Simulation summary

[DFT-HSE06] Ge₃SSeTe(11-20) [P3m1], 9.9 Å film (remark: doubtful: the cells may differ in a second way, such as a distortion that only some of them made, so their differences needn't come from the stated change): calculated smallest direct gap = 0.927 eV
[HSE06@PBE] YZnAsO(100) [P4/nmm], 7.9 Å film: calculated smallest direct gap = 1.604 eV; vs experimental value: bulk YZnAsO (P4/nmm): band gap = 1.9 eV (optical)
[PBE+D3(BJ)] ZrTiSe₄ [P2/m], two-dimensional crystal, 2 layers: energy of cleavage = 0.53 J/m²
[RPBE] tetragonal silver gallium sulfide: calculated largest eigenvalue gap in the neighborhood of the Fermi level = 1.054 eV, calculated HOMO-LUMO energy gap ΔE_HL = 1.054 eV; vs experimental value: band gap = 2.56 eV
[DFT-PBEsol] NiAl₂(001) [Immm], 16.0 Å film: electronic DOS in a window of about ±0.2 eV centered on the Fermi energy = 0.465 states/eV per atom
[DFT-PBE] FeNi2 [I4/mmm]: c12 = 76.44 GPa, c13 = 149.3 GPa, c33 = 274.2 GPa, c44 = 123.1 GPa, highest spin magnetic moment among all atomic sites = 2.645 μB
[LAK] stishovite (silica), Sb_Si, 1 in 8 (remark: doubtful: the moment doesn't fit the electron count, so bands are partly filled on this k-mesh): net μ_spin per cell = 0.500 μB, highest spin magnetic moment among all atomic sites = 0.169 μB
[DFT-r2SCAN] In₃AsSb₂(010) [Imm2], 6.9 Å film: electron affinity (EA) = 4.39 eV
[DFT-PBEsol] CoNi₂Al₃ [P-3m1], Au_Ni, 16.7% Au: electronic DOS in a window of about ±0.4 eV centered on the Fermi energy = 0.572 states/eV per atom
[HSE06@PBE] gold(III) oxide (Au₂O₃) [Fdd2], (010) slab, 9.6 Å film (remark: doubtful: the step to a band edge, which was taken from another method's bands, may not hold here): ionization potential = 7.47 eV
[vdW-DF-cx] ScAl₂N₃ [Cc] (remark: doubtful: it includes the strain energy of another functional's geometry): heat of formation = -1.79 eV/atom
[DFT-PBE] Ga₂AlAs₃ [P3m1]: unit-cell parameter a = 4.059 angstrom, lattice constant c = 20.06 angstrom
[DFT-PBEsol] GaVC2 [P3m1], Hg substituting for Ga (4-fold site), 1 in 8: electronic DOS in a window of about ±0.4 eV centered on the Fermi energy = 0.389 states/eV per atom
[PET-OMat-S (machine-learned potential)] SnGe₁₃Si₂ [P3m1], In_Ge (site 8 of 13), 1 in 39: substitution energy = 0.79 eV
[DFT-r2SCAN] MgCdSe₂ [P3m1], Se_Mg⁰, 36-atom cell: average outward breathing displacement of the defect's nearest neighbours = 0.125 angstrom, max. displacement of host atoms = 0.170 angstrom
[DFT-PBE] yttrium niobate (YNbO₄) [P2/c], (001) slab, 7.9 Å film (remark: doubtful: it includes the strain energy of another functional's geometry): γ_surf = 0.77 J/m²
[DFT-r2SCAN] NaZnSb, (100) film, about 11 Å thick, with Li for the outermost Na: electron affinity (EA) = 3.93 eV
[DFT-PBE] In4P3As [Amm2]: volume = 27.2 Å^3/atom
[DFT-PBEsol] Li₄AgF₅ [C2/m], V_Li⁰ (5-fold site), 30-atom cell: net μ_spin per cell = 1 μB, highest spin magnetic moment among all atomic sites = 0.207 μB
[DFT-PBE] Ge₃C(11-20) [P3m1], 5.4 Å film: electronic DOS in a window of about ±0.2 eV centered on the Fermi energy = 0.633 states/eV per atom
[MACE-MPA-0 (machine-learned potential)] tetragonal SrTiO3 [I4/mcm], (100) surface, 8.3 Å film: γ_surf = 0.96 J/m²
[PBE+D3(BJ)] InGa3Te4 [P3m1], Cd substituting for In, 1 in 4: unit-cell parameter a = 4.128 angstrom, lattice constant c = 16.69 angstrom, mean dopant–neighbour distance over the 4 closest atoms = 2.741 angstrom, volume change per atom = -1.037 %
[MACE-MPA-0 (machine-learned potential)] zirconium disulfide (ZrS₂) [P2₁/c]: heat of formation = -1.43 eV/atom; vs experimental value: ZrS2 (hexagonal, P-3m1): formation enthalpy = -577.4 kJ/mol (298 K)
[DFT-PBEsol] Na₂TaNbO₆ [R-3], Na_Nb⁰, 40-atom cell, from the pure elements (remark: doubtful: it includes the strain energy of another functional's geometry): energy of formation = 13.44 eV
[DFT-PBEsol] ScAlO3 [R3c]: lowest zone-centre optic mode frequency (negative when imaginary) = 236.8 cm^-1, average high-frequency dielectric constant = 4.242, n_∞ (orientational average) = 2.060, birefringence (n_e − n_o) = -0.063
[rVV10] vanadyl molybdate (VMoO₅) [P4/n]: electronic DOS in a window of about ±0.4 eV centered on the Fermi energy = 0.123 states/eV per atom, spin polarization around the Fermi energy = 44.82 %, highest spin magnetic moment among all atomic sites = 0.579 μB; vs experimental value: ordered moment = 0.41 μB (for V, 2 K, neutron powder diffraction)
[DFT-HSE06] Sn₂SiGe₃(010) [Cm], 8.5 Å film, hydrogen-capped: calculated electronic band gap = 1.63 eV
[r2SCAN+D3(BJ)] 1T-NbSe2 [P-3m1]: unit-cell parameter a = 3.481 angstrom, lattice constant c = 6.237 angstrom; vs experimental value: a = 3.53, c = 6.29 Å (1T)
[DFT-PBE] Ga₂AlP₃ [P3m1], V_Al⁰, 24-atom cell: average outward breathing displacement of the defect's nearest neighbours = -0.022 angstrom, max. displacement of host atoms = 0.059 angstrom
[DFT (LDA)] ScRu [R-3m], V_Ru⁰, under +2% of biaxial strain in the (111) plane, 32-atom cell: electronic DOS in a window of about ±0.4 eV centered on the Fermi energy = 0.841 states/eV per atom
[LAK] Sn₄Si₄C₅Ge₃ [Pm] (remark: doubtful: it includes the strain energy of another functional's geometry): heat of formation = 0.54 eV/atom
[DFT-HSE06] Ta₂NbN₃ [R32]: calculated HOMO-LUMO energy gap ΔE_HL = 0.000 eV